First-principles data

PBEsol gives monoclinic YCuSe2 (P2_1/c) (+3% biaxial strain in the (100) plane, other dimensions held) a theoretical direct band gap of 0.677 eV.
PBE0 predicts that h-scandium nitride (P6_3/mmc) (started as wurtzite) has a theoretical direct band gap of 3.058 eV. In experiments on ScN (rock-salt, Fm-3m), the smallest direct gap is 2.1 eV.
PW91 gives w-BN (P63mc) (+1.5% uniaxial strain along [0001], other dimensions held) a theoretical direct band gap of 8.087 eV. In experiments on BN (hexagonal (layered), P63/mmc), the smallest direct gap is 6.42 eV (film, 300 K, photocurrent excitation spectroscopy).
AM05 predicts that a 2D sheet of molybdenum diselenide (MoSe2) has a theoretical direct band gap of 1.604 eV.
LDA predicts that a 2D sheet of aluminum nitride (AlN) (-1.6% uniaxial strain along a shortest lattice vector) has a theoretical direct band gap of 3.587 eV.
HSEsol predicts that monoclinic CsAuBr2Cl (Cm) (remark: doubtful: the step to a band edge, which was taken from another method's bands, may not hold here) has a theoretical direct band gap of 0.683 eV.
optB88-vdW predicts that trigonal Bi2TeSe (P3m1) (remark: doubtful: the gap is so narrow that the bands may be crossed or inverted) has a theoretical direct band gap of 0.080 eV.
HSE06@PBE gives InGaS2 (P-6m2) (+3% uniaxial strain along [0001], other dimensions held) a theoretical direct band gap of 1.982 eV.
PBE+D3 predicts that orthorhombic Ga2AlAs3 (Imm2) (+1.6% uniaxial strain along [010], other dimensions held) has a theoretical direct band gap of 0.620 eV.
RPBE predicts that ZrTiS4 (P-4m2) (at 6 GPa) has a theoretical direct band gap of 0.378 eV.
PBE predicts that WMoS4 (P-6m2) (at 3 GPa) has a theoretical direct band gap of 1.615 eV. Experimentally, WMoS4 (alloy, P63/mmc) at ambient pressure has a smallest direct gap of 1.85 eV (photoluminescence).
r²SCAN gives orthorhombic Pb4Zr2Sb2O13 (Imm2) (-2.4% uniaxial strain along [100]) a theoretical direct band gap of 2.516 eV.